First-principles data

- tetragonal Fe4IrPdSi2 (#115): PBEsol volume 12.0 Å³/atom
- monoclinic Zr6CN5 (#12): r2SCAN density of states within about 0.4 eV of the Fermi level 0.276 states/eV per atom
- monoclinic CoNi4Si10 (#12): r²SCAN+rVV10 theoretical band gap 0.00 eV
- chalcopyrite CuGaS2 (I-42d), -2.4% biaxial strain in the (110) plane: PBEsol+D3(BJ) theoretical band gap 0.93 eV; vs experiment: unstrained CuGaS2 (chalcopyrite, I-42d): band gap 2.38 eV (298 K)
- monoclinic ordered Fe5Sn0.5Si0.5 (#12): SevenNet-l3i5 (machine-learned potential) shear modulus (Hill average) 36.73 GPa, Young's modulus (Hill average) 100.6 GPa, Poisson's ratio (Hill average) 0.369, longitudinal speed of sound in a polycrystal 4.704 km/s, transverse speed of sound in a polycrystal 2.143 km/s, elastic Debye temperature 312.4 K
- tetragonal YTiNbIr2 (#119): HSE06 elastic constant C33 252.6 GPa, elastic constant C44 43.72 GPa, Poisson's ratio (Hill average) 0.358, longitudinal speed of sound in a polycrystal 4.852 km/s, transverse speed of sound in a polycrystal 2.280 km/s, elastic Debye temperature 283.2 K
- trigonal ordered Cr3Sn0.5Si0.5 (#143): PET-OMat-S (machine-learned potential) transverse speed of sound in a polycrystal 3.834 km/s, elastic Debye temperature 545.9 K
- trigonal Ni2Au3CuSn6 (#162): HLE17 (remark: doubtful: the average over energy may be far from the value at the Fermi level itself, and can even change the other way) density of states within about 0.4 eV of the Fermi level 0.401 states/eV per atom
- orthorhombic Ag2SiS2Se (#44): r2SCAN hole mass (harmonic mean over directions) 1.237 m_e
- tetragonal Na2FeSnSe4 (#82): PBEsol+DMFT (remark: not the ground state) largest lasting moment of a d shell in the paramagnet 3.768 μB, largest instantaneous moment of a d shell 3.818 μB
- trigonal Ca2IrPtO6 (#164), cell parameters taken from Ba2IrPtO6: PBEsol mean distance to the nearest neighbour 2.176 Å, mean distance from the Ca site to its 6 nearest neighbours 2.801 Å
- rhombohedral CS14 (#166), (0001) in-plane biaxial strain of -1.5%: r2SCAN theoretical smallest direct gap 2.934 eV
- orthorhombic ordered Hf0.5Zr0.5OSe (#25), 8 GPa: PBEsol (remark: without LO-TO splitting) top optical phonon 563 cm-1
- rhombohedral SrIn2O4 (strontium indate) (#166): HSE06 theoretical band gap 2.26 eV; vs experiment: SrIn2O4 (orthorhombic, Pnma): band gap 3.8 eV (powder, UV-vis diffuse reflectance)
- triclinic C8H7BrSe2 (#2): LDA hole mass (harmonic mean over directions) 1.957 m_e
- orthorhombic VCo5Ga6 (#71), (010) in-plane biaxial strain of +3%: PBEsol longest distance from V to its first shell of neighbours 2.903 Å, strain normal to the (010) plane -3.739 %
- Y4Hf3Ge3O18 (Cm): r2SCAN energy of formation -3.15 eV/atom
- monoclinic MgV5O12 (#5), +2% [100] uniaxial strain: HSE06 net moment 0.17 μB/atom
- Bi6S2Te7 (C2/m), -4.5% biaxial strain in the (100) plane: PET-MAD-S 1.6+D3(BJ) (machine-learned potential) energy relative to the unstrained cell 14.84 meV/atom, mean in-plane stress, positive in tension -0.710 GPa
- hexagonal PtNi3Ge2 (#187): PET-OMat-S (machine-learned potential) lowest optical phonon at the zone centre (negative if imaginary) -45.80 cm⁻¹
- In5Ga3Sb8 (C2/m): HISS theoretical band gap 0.00 eV
- rhombohedral CdTiCl6 (#148): PBEsol lowest optical phonon at the zone centre (negative if imaginary) 56.91 cm⁻¹, onset of strong absorption (10 per μm) 2.086 eV, reflectance at 589 nm 32.58 %, refractive index at 589 nm 3.572, extinction coefficient at 589 nm 0.538, refractive index at 193 nm 1.369
- tetragonal SnIn2Se2Te2 (#119): PET-OMat-S (machine-learned potential) volume 30.4 Å³/atom
- hexagonal CsVCl3 (cesium vanadium trichloride) (#194), (0001) in-plane biaxial strain of +1%: N12 (remark: doubtful: the run may have ended in a false, metastable or unconverged electronic or spin state) largest spin moment on one atom 1.948 μB, energy relative to the unstrained cell 0.185 meV/atom, mean in-plane stress, positive in tension 0.252 GPa; vs experiment: unstrained CsVCl3 (CsNiCl3 type, P63/mmc): ordered moment 1.97 μB (for V)
- Ti3MoCo4 (R-3m): PBEsol+DMFT largest lasting moment of a d shell in the paramagnet 0.625 μB, largest instantaneous moment of a d shell 1.810 μB, mass enhancement of the quasiparticles 1.762
- tetragonal ordered Ta0.8Nb0.2Mo (#123), applied [100]–[001] shear of +2.25%: MVS density of states within about 0.2 eV of the Fermi level 0.679 states/eV per atom
- trigonal CoAu5Ga2Bi2 (#156): r2SCAN volume 21.2 Å³/atom
- InGaAl8As4P6 (Pm): TASK hole mass (harmonic mean over directions) 0.345 m_e
- Bi2SbAsS6Se2 (P1): r²SCAN+D3(BJ) (remark: doubtful: it includes the strain energy of another functional's geometry) energy of formation -0.18 eV/atom
- L12 TaCo3, -3% [111] uniaxial strain: rMS-RPBEl volume 11.5 Å³/atom; vs experiment: unstrained TaCo3 (Pm-3m): volume 12.36 Å³/atom (diffraction)
- rhombohedral W3VCrN5 (#160): PBEsol (remark: not the ground state) lattice constant a 2.841 Å, lattice constant c 40.43 Å, density 12.78 g/cm³, mean distance to the nearest neighbour 2.094 Å, shortest distance from V to its first shell of neighbours 2.049 Å, longest distance from V to its first shell of neighbours 2.068 Å
- cubic K2NaSmCl6 (#225): SCAN+rVV10 volume 29.4 Å³/atom